compound & symmetry & functional & atomic volume [Å3/atom] & measured \\
\hline
CsHf$_6$Zr$_3$N$_{12}$ & P31m, no. 157 & DFT (PBEsol) & 15.7 & - \\
Ag$_3$Zn$_2$TaO$_6$ & C2/m, no. 12 & r2SCAN meta-GGA & 13.0 & - \\
Li$_2$Ca$_5$(CO$_3$)$_6$·2H$_2$O & P2$_1$/c, no. 14 & HSE06+D3 & 11.1 & - \\
Ac2C2N & C2/m & r2SCAN+rVV10 & 19.7 & - \\
ordered W$_{0.75}$Mo$_{0.25}$NiPd & Pmmm, no. 47 & r2SCAN meta-GGA & 13.5 & - \\
Ru$_3$Ir & R-3m, no. 166 & r2SCAN meta-GGA & 13.7 & - \\
SiC & P-6m2, no. 187 & r2SCAN meta-GGA & 10.5 & SiC (24-layer polytype, R3m): volume = 10.37 Å³/atom (diffraction) \\
Ca$_8$GaGe$_3$ & Pm-3m, no. 221 & DFT (PBEsol) & 30.4 & - \\
ordered Mg$_{0.25}$Hg$_{0.75}$S & I-42m, no. 121 & r2SCAN+rVV10 & 24.8 & - \\
Zr2W3Os & R-3m & r2SCAN meta-GGA & 18.1 & - \\
Y$_2$CoOs$_3$Si$_4$ & P4mm, no. 99 & r2SCAN meta-GGA & 16.1 & - \\
ScZr$_2$TlB$_5$ & P-3m1, no. 164 & r2SCAN meta-GGA & 12.5 & - \\